DFT results

formula; space group; case; functional; remark; top zone-centre optical mode [1/cm]; expt.
Li₂TeI₆; P3̄1m, No. 162; -; rVV10; without LO-TO splitting; 226; -
CNH6F; R3m; +1% biaxial strain in the (0001) plane; PBEsol+D3(BJ); without LO-TO splitting; 3013; -
Cd₂GeO₄; I4̄2m, No. 121; -; AM05; without LO-TO splitting; 690; -
NbOsSb; F4̄3m, No. 216; -; GAM; without LO-TO splitting; 196; -
LiPbSb; P4/nmm, No. 129; -; PET-OMAD-S+D3(BJ) (machine-learned potential); without LO-TO splitting; 316; -
BeCu2Cl4; I-42m; at 16 GPa; DFT-PBEsol; without LO-TO splitting; 636; -
LiNi2Au9; P-3m1; on the lattice of LiPd2Au9; DFT-PBEsol; without LO-TO splitting; 290; -
3R-AgGaO₂; -; ε_[112̄0] = -1%, uniaxial; DFT-HSE06; without LO-TO splitting; 677; unstrained AgGaO2 (3-layer polytype, R-3m): highest zone-centre phonon 674 cm⁻¹ (powder, Raman)